MoTa₂HfC₄ (R3m, #160) by MACE-MPA-0 (machine-learned potential) (remark: without LO-TO splitting) -> ω_max(Γ) 672 1/cm
NbMoN₂ (P6̄m2, #187), +1.12% shear strain between [0001] and [11-20] by PET-MAD-S 1.6 (machine-learned potential) -> ΔE vs. the undeformed cell 0.575 meV/atom, shearing stress (τ) 1.634 GPa
GeHf5N8 (I-4) by DFT (LDA) -> average electron effective mass 3.89 m₀
Fe₂Mn (C2/m, #12) by MEAM (force field) -> cell volume per atom 12.0 A^3/atom
low quartz (SiO₂), +3% uniaxial strain along [0001], other dimensions held by DFT-PBE -> average distance from each atom to its closest neighbor 1.627 Å, d_min(O–first shell) 1.627 Å, maximum first-shell bond length around oxygen 1.629 Å
ordered Ca₀.₅Sr₀.₅TiO₃ (P4mm, #99) by DFT-PBE -> density 4.355 g cm⁻³, average distance from each atom to its closest neighbor 2.031 Å, lattice parameter a 3.893 Å, avg. NN distance at the Ca site (12 neighbors) 2.775 Å
AlNiAgPt (Pmmm, #47) by EAM (force field) (remark: doubtful: it relaxed to a cell whose proportions differ from the given one's by over 8%) -> cell volume per atom 14.5 A^3/atom
Cd4HgTe5 (R3m), +1.6% biaxial strain in the (0001) plane by DFT-PBEsol (remark: doubtful: the gap is so narrow that the bands may be crossed or inverted) -> computed bandgap energy 0.12 eV [experiment: unstrained Cd4HgTe5 (alloy, F-43m): band gap 1.05 eV (300 K, optical transmission)]